Computed values

Within rVV10, Ag1 Cu1 Hg1 I4 (space group I-4, No. 82) is found to have a hole conductivity effective mass (directional harmonic mean) of 0.347 m0 and an alloy formation enthalpy from the I-42m parent compounds Ag2HgI4 and Cu2HgI4 of -2.553 meV atom⁻¹. Within GAM, Al1 Cu1 Pt2 (space group I4/mmm, No. 139) is found to have a min. optical phonon freq. at Γ (imag. as negative) of 110.8 1/cm. Within MACE-MPA-0 (machine-learned potential), Ag2 Bi1 Ga1 O4 (space group P-3m1, No. 164) is found to have a bulk modulus B_0 of 96 GPa. ordered In0.2Al0.8N (space group Imm2, No. 44) was studied in PET-MAD-S 1.6 (machine-learned potential), where its min. optical phonon freq. at Γ (imag. as negative) equals 128.9 1/cm, its average lattice thermal conductivity at 300 K equals 76.08 W/mK and its lattice thermal conductivity (κ_xx + κ_yy + κ_zz)/3 at 300 K with one isotope per element equals 76.36 W/mK. Within PET-MAD-S 1.6 (machine-learned potential), ordered ZrSiTe0.5Se0.5 (space group P4mm, No. 99) is found to have an atomic volume of 21.2 Å³ per atom. C1 Mg1 Zr2 (space group R-3m, No. 166) (keeping the MgTi2C lattice) was studied in r2SCAN+SOC, where its calculated bandgap equals 0.00 eV. Within r2SCAN meta-GGA, As2 Au1 Cs4 Cu1 (space group C2/m, No. 12) (uniaxial [100] strain of +1.5%, laterally clamped) (remark: doubtful) is found to have an average ε_∞ of 6.257 and a directionally averaged long-wavelength refractive index of 2.501. Br4 Cs1 In1 Rb2 (space group P2/m, No. 10) (uniaxial [010] strain of +3.6%, laterally clamped) was studied in HSE06 hybrid DFT, where its calculated bandgap equals 4.02 eV. Within DFT (PBEsol), Br1 Cs1 F2 (space group Pnnm, No. 58) (+1.5% biaxial strain parallel to (010)) is found to have a calculated minimum vertical band gap of 3.514 eV. Within r2SCAN meta-GGA, Li1 Sc2 (space group P2_1/m, No. 11) is found to have a D(E) averaged from about 0.4 eV below to about 0.4 eV above E_F of 1.272 states/eV per atom and a highest Gamma-point phonon wavenumber of the calculated cell of 342.9 1/cm. Within DFT-LDA, ZnTe (space group F-43m) (+6.75% shear strain between [001] and [110]) (remark: doubtful) is found to have a static k value of 11.5. In experiments on unstrained ZnTe (F-43m), the static permittivity is 10.1. Ga1 In2 P2 Sb1 (space group I-4m2, No. 119) (at p = 1 GPa) was studied in PET-OMat-S (machine-learned potential), where its atomic volume equals 27.0 Å³ per atom. Ga1 Ge1 La1 Y1 (space group Amm2, No. 38) was studied in SCAN, where its D(E) averaged from about 0.2 eV below to about 0.2 eV above E_F equals 0.742 states/eV per atom and its average electron speed at the Fermi level equals 2.909 10⁵ m/s. Within PET-OMAD-S (machine-learned potential), Al1 P1 S4 (space group I-4, No. 82) (-1% biaxial strain parallel to (001)) is found to have an energy difference ΔE with respect to the unstrained lattice of 0.279 meV atom⁻¹ and an average in-plane normal stress (+ tensile, − compressive) of -0.204 GPa. Within r2SCAN meta-GGA, Ag1 Cu1 Hf1 (space group I4mm, No. 107) (remark: without LO-TO splitting) is found to have a highest Γ-point phonon frequency of 178 1/cm. Within r2SCAN meta-GGA, BaCaNi (space group P21/m) (+2% uniaxial strain along [100]) is found to have a min. optical phonon freq. at Γ (imag. as negative) of 45.01 1/cm. Ti3VSi4 (space group Pmmm) was studied in DFT-LDA, where its D(E) averaged from about 0.2 eV below to about 0.2 eV above E_F equals 0.627 states/eV per atom. Within SevenNet-0 (machine-learned potential), L12 TiPt3 (remark: without LO-TO splitting) is found to have a highest Γ-point phonon frequency of 130 1/cm. Within r2SCAN+D3(BJ), ordered SnS1.5Te0.25Se0.25 (space group P1, No. 1) (remark: doubtful) is found to have a hole conductivity effective mass (directional harmonic mean) of 0.785 m0. Fe2 Os1 P8 Ru1 (space group C2/m, No. 12) (uniaxial [001] strain of +2%, laterally clamped) was studied in DFT (PBEsol) (remark: without LO-TO splitting), where its highest Γ-point phonon frequency equals 494 1/cm. Within DFT (PBEsol), Fe1 Pt1 Rh1 V1 (space group Pmmm, No. 47) (-0.5% uniaxial strain parallel to [001]) (remark: doubtful; without LO-TO splitting) is found to have a highest Γ-point phonon frequency of 230 1/cm. Al1 V1 Zn2 (space group P4/mmm, No. 123) was studied in OFR2, where its atomic volume equals 13.6 Å³ per atom. Rh2Sb (space group P63/mmc) was studied in r2SCAN meta-GGA, where its atomic volume equals 17.8 Å³ per atom. Measurements on Rh2Sb (Pnma) find a volume of 15.89 Å³/atom (diffraction). Within WC, AuAsTe4 (space group C2/m) (-1.5% uniaxial strain along [100]) is found to have an atomic volume of 26.8 Å³ per atom.